DFT results

Compound, Symmetry, Method, Calculated band gap [eV], observed
orthorhombic PtS2, "Pnnm, no. 58", HSE06, 0.00, "PtS2 (P-3m1): band gap 0.7 eV (powder, quoted from Hulliger)"